First-principles data

GGA-PBEsol gives the (110) face of orthorhombic Cd2ZnTe3 (space group Cmc21) (film thickness 8.8 Å) an ionization potential of 5.40 eV.

PW91 gives the (10-10) face of B4 ZnO (film thickness 8.4 Å) an ionization potential of 5.96 eV. In experiments on the (10-10) surface of ZnO (P63mc), the ionisation energy is 8 eV ((10-10) face).

HSE06@PBE predicts that the (100) surface of YAgTe2 (space group P-421m) (10.4 Å film) has an ionization potential of 5.59 eV.

PBE0@PBE gives the (001) face of orthorhombic SrF2 (space group Pnma) (film thickness 11.1 Å) an ionization potential of 9.44 eV. When SrF2 (Fm-3m) is measured, the ionisation energy is 10.96 eV (printed as work function, counted from valence band top).